Calculations on B1 Ga2 N2 Sb1 (P3m1) with HSE (remark: doubtful: it includes the strain energy of another functional's geometry) yield a formation energy of -0.03 eV/atom.
Calculations on Se1 Te1 Zr1 (P2₁/m) with r²SCAN+D3(BJ) yield a calculated band gap of 0.00 eV.
With GGA-PBEsol, we obtain for Au2 Ba2 Sn1 (C2/c) a volume of 28.8 Å³/atom.
Measurements on unstrained C7H11NO5 (P-1) find a volume of 9.05 Å³/atom (295 K, diffraction). Calculations on C₇H₁₁NO₅ (P-1) (under uniaxial strain of +2% in the [010] direction) with SevenNet-l3i5+D3(BJ) (machine-learned potential) yield a volume of 8.5 Å³/atom.
With MACE-MPA-0 (machine-learned potential), we obtain for Bi1 Li1 Mg1 Pt1 (F-43m) (remark: without LO-TO splitting) a highest zone-center phonon frequency of 249 cm-1.
With PET-MAD-S 1.6 (machine-learned potential), we obtain for Ti6ZnSn (P4/mmm) a shear modulus (Hill average) of 32.55 GPa, a Young's modulus (Hill average) of 87.52 GPa, an elastic constant C11 of 153.0 GPa, an elastic constant C12 of 53.06 GPa, an elastic constant C13 of 83.96 GPa and an elastic constant C33 of 101.8 GPa.
Calculations on S1 Se2 Te1 W2 (P3m1) (+1.6% (0001) biaxial strain, out-of-plane dimension fixed) with GW (G0W0 from r²SCAN) yield a calculated smallest direct gap of 1.153 eV.
Calculations on Au1 Ga2 Pd1 (P4/mmm) with HSE yield a formation energy of -0.40 eV/atom.
With MACE-MPA-0 (machine-learned potential), we obtain for Al1 Ni4 Ti5 (P4/mmm) an elastic constant C44 of 57.12 GPa, a Poisson's ratio (Hill average) of 0.379, a longitudinal speed of sound in a polycrystal of 5.592 km/s, a transverse speed of sound in a polycrystal of 2.466 km/s and an elastic Debye temperature of 342.2 K.
Calculations on Ba2Au6AlTl5 (Pm) with r²SCAN+D4 yield a density of states within about 0.4 eV of the Fermi level of 0.364 states/eV per atom.
With HSE, we obtain for CuCd2ScTe4 (Ama2) a volume of 33.1 Å³/atom.
As measured, Ca2P2O7 (P41) has a volume of 12.27 Å³/atom (diffraction). With r²SCAN, we obtain for Ca₂P₂O₇ (calcium diphosphate) (C2/m) a volume of 13.0 Å³/atom.